Nb2PtAg3 (Pmm2) by PBEsol -> electronic density of states near the Fermi level (within about 0.2 eV) 0.460 states/eV per atom
Cu2CdSiSe2Te2 (Fmm2, No. 42) by TM -> hole effective mass (harmonic mean over directions) 0.249 m0
Fr2KInCl6 (Fm-3m, No. 225) by PET-MAD-S 1.6 (machine-learned potential) -> bulk modulus 22 GPa
PtPdGe2 (Pmn21), -0.75% biaxial strain in the (001) plane by rev-vdW-DF2 -> electronic density of states near the Fermi level (within about 0.2 eV) 0.278 states/eV per atom
Ca4Pd3Zn (Pmm2, No. 25), same cell size and shape as Ca4Cu3Zn by r2SCAN -> theoretical VBM–CBM gap 0.00 eV
X2-Sc2SiO5, biaxially strained by +1.5% in the (001) plane by evGW0@r2SCAN -> theoretical minimum direct band gap 7.484 eV
SbF3 (Ama2, No. 40) by HSE06+D3(BJ) -> theoretical VBM–CBM gap 5.70 eV; vs experiment: optical gap 4.3 eV (UV-vis-NIR absorption edge)
CaY2O4 (Fd-3m, No. 227) by PBEsol -> mean atomic volume 15.5 Å³/atom
WPt7 (Fm-3m, No. 225) by HSE12s -> electronic density of states near the Fermi level (within about 0.2 eV) 1.010 states/eV per atom
In3AlN2As2 (Pm) by r2SCAN (remark: doubtful: a label or description may not fit the structure that was computed) -> mean first-shell distance at the In site 2.349 angstrom
NbRuCo4 (F-43m), -0.75% biaxial strain in the (111) plane by rSCAN -> net magnetic moment μ 1.20 μB/atom
Mn5CoNi (R3m), -1% biaxial strain in the (0001) plane by MEAM (force field) -> E_strained − E_unstrained 1.949 meV/atom, half-trace of the in-plane stress tensor (compression negative) -2.709 GPa
TiNbCo3Al3 (Pmm2) by PBEsol -> net magnetic moment μ 0.05 μB/atom
La3FeO6 (Cmc21), spins alternating (001) planes by PBEsol -> theoretical minimum direct band gap 1.564 eV
ZnHfNbC (P2/m) by r2SCAN -> average Zn-site bond length (12 nearest neighbors) 3.033 angstrom
V2MnSn5Si (C2), +1.2% biaxial strain in the (001) plane by PBEsol (remark: doubtful) -> electronic density of states near the Fermi level (within about 0.2 eV) 0.582 states/eV per atom, spin polarisation near the Fermi level -31.94 %, maximum atom-resolved spin moment 2.603 μB, E_strained − E_unstrained 2.207 meV/atom, half-trace of the in-plane stress tensor (compression negative) 1.554 GPa
Ba3RhC3N3 (P6_3/m, No. 176), P = 4 GPa by r2SCAN -> CBM effective mass 0.70 m0
Hg4Ag5 (I4/mmm, No. 139) by OFR2 -> electronic density of states near the Fermi level (within about 0.2 eV) 0.287 states/eV per atom
YFeIn (C2/m), at 8 GPa by r2SCAN -> net magnetic moment μ 0.36 μB/atom
PbLaAgS2Se (Cmcm) by PBEsol -> mean atomic volume 24.9 Å³/atom
2H-CuGaO2 (P63/mmc), +2% uniaxial strain along [0001] by PBEsol -> lowest ω_opt(Γ) (< 0 if imaginary) 54.05 cm-1, mean high-frequency relative permittivity 6.019, zero-frequency electronic refractive index (directional average) 2.453
RuRh8 (I4/mmm, No. 139), biaxially strained by -2% in the (001) plane by GFN1-xTB (tight binding) -> E_strained − E_unstrained 11.80 meV/atom, half-trace of the in-plane stress tensor (compression negative) -7.083 GPa
CrInF6 (R-3) by PBEsol -> formation energy -2.56 eV per atom
rock-salt InP (Fm-3m, No. 225), ε = +2.4% along [110], all other strain components zero by r2SCAN -> average nearest-neighbor distance 2.747 angstrom, shortest In nearest-neighbour distance 2.747 angstrom, maximum distance from In to its first-shell neighbors 2.781 angstrom